PET-MAD-S 1.6 (machine-learned potential) predicts that In6As2SeS3 (C2) has a shear modulus (Hill average) of 29.61 GPa, a Young's modulus (Hill average) of 75.49 GPa, a highest zone-centre vibration of the computed cell of 197.6 cm⁻¹, a Poisson's ratio (Hill average) of 0.275, a longitudinal speed of sound in a polycrystal of 3.957 km/s and a transverse speed of sound in a polycrystal of 2.205 km/s.
Experimentally, unstrained Bi2Te3 (R-3m) has a volume of 33.87 Å³/atom (diffraction). rev-vdW-DF2 gives rhombohedral Bi2Te3 (R-3m, no. 166) (+3% uniaxial strain along [11-20]) a volume of 36.3 Å³ per atom.
Experimentally, CsI (CsCl type, Pm-3m) has a shear modulus of 7.3 GPa and a Poisson's ratio of 0.256 (300 K, Hill average of measured single-crystal constants, ultrasonic pulse). Experimentally, CsI (cubic, Pm-3m) has a Young's modulus of 18 GPa (polycrystal, 293 K). DFT (PBEsol) gives CsI (P6_3/mmc, no. 194) a shear modulus (Hill average) of 1.74 GPa, a Young's modulus (Hill average) of 4.84 GPa, an energy relative to the CsCl type structure of 52.33 meV/atom and a Poisson's ratio (Hill average) of 0.393.
r2SCAN meta-GGA predicts that Ag3Y6Al2In (Immm) has an energy of formation of -0.44 eV per atom.
DFT (PBEsol) gives Y2NiZnC (P4/mmm, no. 123) an elastic constant C33 of 261.7 GPa, an elastic constant C44 of 43.43 GPa, a Drude plasma energy (mean over directions) of 3.821 eV, a Drude plasma energy (in the basal plane) of 3.611 eV, a Drude plasma energy (along c) of 4.210 eV and a resistivity times mean free path, ρλ (mean over directions) of 13.64 10⁻¹⁶ Ω m².
r2SCAN meta-GGA predicts that CaBiSbTiO6 (R3, no. 146) (remark: doubtful: two programs disagree under PBEsol) has a static permittivity of 20.7.
SevenNet-l3i5 (machine-learned potential) gives K2TlAsI6 (R3, no. 146) a volume of 48.5 Å³ per atom.
GFN1-xTB (tight binding) gives 2H-GaP (+3% biaxial strain in the (11-20) plane, other dimensions held) an energy relative to the unstrained cell of 19.68 meV/atom and a mean in-plane stress, positive in tension of 4.351 GPa.
MACE-MPA-0 (machine-learned potential) gives CoAlF5 (Immm) (remark: without LO-TO splitting) a top optical phonon of 693 cm⁻¹.
SevenNet-0 (machine-learned potential) gives ZnCd2Al2Se6 (P1, no. 1) a volume of 27.2 Å³ per atom.
DFT (PBEsol) gives Sr2HfO4 (Pbam, no. 55) (+3% biaxial strain in the (001) plane, other dimensions held) (remark: without LO-TO splitting) a top optical phonon of 595 cm⁻¹.
DFT (PBEsol) predicts that TiRu2Sb (P4/mmm, no. 123) has an energy of formation of -0.39 eV per atom.